Crystal, Symmetry, Case, Theory, Remark, Result, lab value
MoB3, R-3m, -, SevenNet-l3i5 (machine-learned potential), -, ΔH_f -0.25 eV atom⁻¹, -
La2Pt8NiPd, P-6m2, -, HISS, -, electronic DOS in a window of about ±0.4 eV centered on the Fermi energy 0.522 states/eV per atom, -
C16H12N2O8PtS4, P-1, at 6 GPa, HISS+SOC, -, calculated bandgap energy 2.13 eV, -
TaIrNi2, P4/mmm, -, DFT (PBEsol), -, compression modulus 277 GPa, -
stannite Cu2CdSnS4, I-42m, -0.5% uniaxial strain along [100], hybrid DFT (HSE06), -, c lattice constant 10.93 angstrom; crystallographic density D_x 4.696 g/cm^3; mean nearest-neighbour (NN) spacing 2.376 angstrom; smallest first-neighbour distance of copper 2.341 angstrom; first-shell Cu bond distance (max.) 2.342 angstrom; average Poisson strain 0.196 %, "unstrained Cu2CdSnS4 (I-42m): a = 5.586, c = 10.83 Å (298 K); unstrained Cu2CdSnS4 (tetragonal, I-42m): density 4.766 g/cm³ (X-ray density)"
Tl4C2Te5Se, C2, -, DFT (PBEsol), -, volume per atom 28.8 A^3/atom, -
Sn4ZnTe5, R-3m, -, PET-OMat-S (machine-learned potential), -, lowest Γ-point phonon frequency excluding acoustic modes (imaginary reported as negative) -31.72 cm⁻¹, -
TeO2, C2/c, -, HSE06+D3(BJ), -, calculated bandgap energy 3.77 eV, "TeO2 (α, P41212): optical gap 3.75 eV"
PdO2F, C222_1, +3% isotropic strain within the (010) plane, DFT (r2SCAN), -, volume per atom 12.1 A^3/atom, -
ScAgGa, P-62m, -, DFT (LDA), -, electronic DOS in a window of about ±0.2 eV centered on the Fermi energy 0.470 states/eV per atom, -
Sn3PtS6Se2, C2/m, -, r2SCAN+rVV10, -, calculated lowest direct bandgap 1.329 eV, -
Y2MnNi4Sb3, P-4m2, -, DFT (LDA), -, electronic DOS in a window of about ±0.2 eV centered on the Fermi energy 0.653 states/eV per atom; spin polarisation near the Fermi level -2.84 %; largest local spin magnetic moment μ_spin 3.202 Bohr magnetons, -
Pb8Si7C, R3m, -, DFT (PBEsol), -, ΔH_f 0.61 eV atom⁻¹, -
Hf2ZrVSe8, C2/m, -, PET-OMat-S (machine-learned potential), doubtful: it includes the strain energy of another functional's geometry, ΔH_f -1.13 eV atom⁻¹, -
Ta2Te3, C2/m, -1.5% uniaxial strain along [010], v2-sregTM, -, electronic DOS in a window of about ±0.2 eV centered on the Fermi energy 0.438 states/eV per atom, -
Co2Mg3, P-3m1, -, hybrid DFT (HSE06), doubtful: it includes the strain energy of another functional's geometry, ΔH_f 0.20 eV atom⁻¹, -
Ne, P6_3/mmc, 8 GPa, HSE06+D3, -, calculated lowest direct bandgap 15.98 eV, Ne (Fm-3m) at ambient pressure: band gap 21.69 eV (experimental value quoted from Haensel et al.)
SrAgTeCl, P4/nmm, -, TPSS, -, m_h* (harmonic average over directions) 0.513 m0, -
SrCaCuO2F2, Cmcm, -, DFT (r2SCAN), -, electronic DOS in a window of about ±0.4 eV centered on the Fermi energy 0.103 states/eV per atom; modulus of rigidity (Hill average) 54.24 GPa; Young's modulus (Voigt–Reuss–Hill average) 139.3 GPa; Voigt-Reuss-Hill Poisson ratio ν_VRH 0.284; isotropic aggregate V_P 6.230 km s⁻¹; polycrystalline transverse sound velocity 3.419 km s⁻¹, -
SrGaTaS5, C2/c, -, mBEEF, -, ΔH_f -1.20 eV atom⁻¹, -
Sr2Au4AgSn3, P-4m2, +2% isotropic strain within the (001) plane, v2-sregTM, -, electronic DOS in a window of about ±0.2 eV centered on the Fermi energy 0.354 states/eV per atom, -
TiNbSn2As2, P4mm, -, hybrid DFT (HSE06), -, electronic DOS in a window of about ±0.2 eV centered on the Fermi energy 0.203 states/eV per atom, -
CuNi2In, I-4m2, -, r2SCAN+rVV10, -, calculated bandgap energy 0.00 eV, -
Lu4ZrSn3O14, R-3m, -, DFT (r2SCAN), -, m_h* (harmonic average over directions) 1.106 m0, -
CuInSn2O6, R3, [11-20] axis strained uniaxially by +1%, vdW-DF-cx, "doubtful: the average over energy may be far from the value at the Fermi level itself, and can even change the other way", electronic DOS in a window of about ±0.2 eV centered on the Fermi energy 0.721 states/eV per atom, -
Sr2AsF, R-3m, -, HISS, doubtful: the cell is unstable against strain in DFT, elastic stiffness c11 56.86 GPa; elastic stiffness c12 38.03 GPa; elastic stiffness c13 19.65 GPa; elastic stiffness c33 31.34 GPa; elastic stiffness c44 15.48 GPa, -
C2Br6Zn, P21/c, at 2 GPa, HSE06+D3, -, cell length a 5.771 angstrom; length of lattice vector b 9.022 angstrom; c lattice constant 10.66 angstrom; crystallographic density D_x 3.995 g/cm^3; mean nearest-neighbour (NN) spacing 1.932 angstrom; mean first-shell distance ⟨R⟩ for the Br site 1.935 angstrom, -
Ta2Mo3, I4/mmm, -, HSEsol, -, calculated bandgap energy 0.00 eV, -
Cd6Ni2Pt, P-3m1, -, MACE-MPA-0 (machine-learned potential), -, elastic stiffness c11 126.6 GPa; elastic stiffness c12 80.03 GPa; elastic stiffness c13 47.85 GPa; elastic stiffness c33 113.6 GPa; elastic stiffness c44 8.44 GPa, -
Au3PdSn3, R-3, -, PET-OMat-S (machine-learned potential), -, lowest Γ-point phonon frequency excluding acoustic modes (imaginary reported as negative) 25.24 cm⁻¹, -
CsGeO6I, P312, -, DFT (r2SCAN), -, elastic stiffness c44 13.67 GPa; Voigt-Reuss-Hill Poisson ratio ν_VRH 0.298; isotropic aggregate V_P 4.651 km s⁻¹; polycrystalline transverse sound velocity 2.495 km s⁻¹; elastic Debye temperature θ_D 323.9 K, -
ZnSiPAs, Cc, -, DFT (PBEsol), -, electron effective mass m* 0.34 m0, -